Calculated properties

Crystal	Symmetry	Case	Method	Remark	Result	measured
tetragonal LuPtCd2	No. 123	-	vdW-DF-cx	-	near-Fermi-level density of states (DOS, window half-width ≈ 0.2 eV) 0.486 states/eV per atom; average band velocity magnitude at E_F 6.442 10⁵ m/s	-
tetragonal HfTaC2	No. 123	-	DFT (PBEsol)	-	a 3.198 Å; c lattice constant 4.501 Å; volumetric mass density 13.83 g/cm³; avg. NN distance r_NN 2.251 Å	Ta0.5Hf0.5C (alloy, rock salt, Fm-3m): density 13.6 g/cm³ (X-ray diffraction)
monoclinic ordered Ga0.5Al0.5As	No. 8	-1.5% uniaxial deformation along [100]	DFT (PBEsol)	-	a 25.96 Å; b-axis length 4.043 Å; c lattice constant 6.976 Å; volumetric mass density 4.488 g/cm³; avg. NN distance r_NN 2.444 Å; smallest first-neighbour distance of gallium 2.446 Å	-
tetragonal RbN2	No. 139	constrained to the CsN2 lattice	DFT (r2SCAN)	-	computed bandgap energy 0.00 eV	-
Hf2PtCu	P4/mmm	-	SevenNet-l3i5 (machine-learned potential)	-	enthalpy of formation -0.59 eV/atom	-
rhombohedral Ga5PAs2Sb2	No. 160	-	DFT (LDA)	-	volume per atom 23.8 Å3/atom	-
trigonal HfZrAlN3	No. 156	-	SevenNet-l3i5 (machine-learned potential)	-	stiffness matrix element C44 104.8 GPa; ν_H 0.325; polycrystalline longitudinal sound velocity 6.842 km/s; transverse sound velocity v_t of the polycrystalline aggregate 3.486 km/s; Debye temperature derived from elastic moduli 524.2 K	-
cubic HfSc3N4	No. 221	-	DFT (PBE)	-	volume per atom 11.5 Å3/atom	-
tetragonal ordered Zr0.25Ti0.75Se2	No. 115	+2% (100) biaxial strain, out-of-plane dimension fixed	DFT (PBEsol)	-	avg. NN distance r_NN 2.523 Å; smallest first-neighbour distance of titanium 2.486 Å; longest Ti bond length in the first coordination shell 2.606 Å	-
tetragonal InBP2	No. 115	+3% (001) biaxial strain, out-of-plane dimension fixed	PBE+D4	-	lowest ω_opt(Γ) (< 0 if imaginary) 117.6 cm⁻¹	-
tetragonal PbCdO2	No. 123	-	PBE+SOC	-	density of states at the Fermi level 0.100 states/eV per atom	-
hexagonal TaGe	No. 194	-	DFT (PBEsol)	-	volumetric mass density 9.809 g/cm³; avg. NN distance r_NN 2.529 Å; a 4.428 Å; c lattice constant 5.057 Å; ⟨d⟩ from the Ta site to its 4 NNs 2.542 Å	-
Ta	Fm-3m	-	DFT (r2SCAN)	doubtful: the cell is unstable against strain in DFT	stiffness matrix element C11 128.3 GPa; stiffness matrix element C12 234.7 GPa; stiffness matrix element C44 83.17 GPa	-
monoclinic AgAlTe2O8	No. 13	-	PET-MAD-S 1.6 (machine-learned potential)	-	lowest ω_opt(Γ) (< 0 if imaginary) 74.07 cm⁻¹	-
orthorhombic Pd2AuAg	No. 25	-	DFT (PBEsol)	-	volume per atom 15.6 Å3/atom	-
monoclinic SrEu3Ge6Si2	No. 5	-	PBE+U	-	largest local magnetic moment (spin contribution) 6.750 μB	-
TaSe2	-	sheet, on the lattice of MoSe2	DFT (r2SCAN)	-	near-Fermi-level density of states (DOS, window half-width ≈ 0.2 eV) 0.862 states/eV per atom	-
tetragonal Na3NbO8	No. 121	+2% (001) biaxial strain, out-of-plane dimension fixed	HSE06@PBE	-	computed lowest direct band-gap energy E_dir 5.086 eV	-
monoclinic Sn2OF5	No. 12	-	SevenNet-0 (machine-learned potential)	-	volume per atom 15.0 Å3/atom	volume 14.19 Å³/atom (293 K, diffraction)
layered perovskite Sr2RuO4	I4/mmm	-1.6% biaxial strain in the (001) plane	SevenNet-l3i5 (machine-learned potential)	-	volume per atom 13.8 Å3/atom	unstrained Sr2RuO4 (I4/mmm): volume 13.60 Å³/atom (diffraction)
orthorhombic Y3In4AlN8	No. 21	+3% uniaxial deformation along [100]	DFT (PBEsol)	-	longest Al bond length in the first coordination shell 2.294 Å; average lateral strain -0.668 %	-
hexagonal AlB5N6	No. 189	-	PBE+D3	-	enthalpy of formation -1.12 eV/atom	-
monoclinic sodium chromite	No. 12	biaxial ε_∥ = -3%, (001) plane	DFT (PBEsol)	-	longest Cr bond length in the first coordination shell 1.985 Å; ε_⊥ (normal to the (001) plane) 1.897 %	-
WMoO6	Imma	+1.5% biaxial strain in the (001) plane	DFT (r2SCAN)	-	volume per atom 14.3 Å3/atom	-